Comparing methods with experiment: volume

Bi3(Se2O5)(SeO3)3F (P21)
- calculated, DFT-r2SCAN: 16.33 Å³/atom
- expt.: 15.92 Å³/atom (296 K, diffraction)

keatite SiO2
- calculated, DFT-PBEsol: 14.34 Å³/atom
- calculated, PBE0: 14.18 Å³/atom
- calculated, DFT-r2SCAN: 13.6 Å³/atom
- expt.: 13.34 Å³/atom (diffraction)
- expt.: 13.22 Å³/atom (293 K, diffraction)

CsZn4As3 (P4/mmm)
- calculated, DFT-HSE06: 23.69 Å³/atom
- calculated, DFT (LDA): 21.7 Å³/atom
- calculated, DFT-PBE: 24.1 Å³/atom
- expt.: 23.08 Å³/atom (200 K, diffraction)

C4H4AgF4N2NbO (Cmce)
- calculated, r2SCAN+rVV10: 11.82 Å³/atom
- expt.: 12.34 Å³/atom (296 K, diffraction)

CrSn2 (Fddd)
- calculated, DFT-r2SCAN: 18.96 Å³/atom
- calculated, DFT-PBEsol: 18.57 Å³/atom
- calculated, r2SCAN+rVV10: 18.74 Å³/atom
- expt.: 19.60 Å³/atom (diffraction)
- expt.: 19.68 Å³/atom (diffraction)

ThGa2 (P6/mmm)
- calculated, DFT-r2SCAN: 22.19 Å³/atom
- calculated, DFT-PBE: 22.41 Å³/atom
- calculated, DFT (LDA): 21.11 Å³/atom
- expt.: 22.17 Å³/atom (diffraction)

NaClO3 (P213)
- calculated, PBE0: 14.49 Å³/atom
- calculated, DFT-PBE: 15.11 Å³/atom
- calculated, DFT (LDA): 12.95 Å³/atom
- expt.: 14.24 Å³/atom (diffraction)

Cs2HgPdCl6 (I4/mmm)
- calculated, DFT-HSE06: 31.89 Å³/atom
- calculated, DFT-PBEsol: 28.78 Å³/atom
- calculated, DFT-PBE: 32.18 Å³/atom
- expt.: 30.03 Å³/atom (diffraction)

CrP3O9 (Cc)
- calculated, r2SCAN+U: 12.15 Å³/atom
- calculated, PBE+U: 14.13 Å³/atom
- calculated, DFT-HSE06: 12.33 Å³/atom
- expt.: 11.93 Å³/atom (diffraction)

alpha-FeGa2S4
- calculated, DFT-r2SCAN: 20.6 Å³/atom
- calculated, rVV10: 19.34 Å³/atom
- calculated, DFT (LDA): 17.7 Å³/atom
- expt.: 19.91 Å³/atom (diffraction)

TlNbB2O6 (Pna21)
- calculated, DFT-r2SCAN: 13.7 Å³/atom
- expt.: 13.69 Å³/atom (diffraction)

C11H8BrNO3 (P-1)
- calculated, r2SCAN+rVV10: 10.62 Å³/atom
- expt.: 11.15 Å³/atom (93 K, diffraction)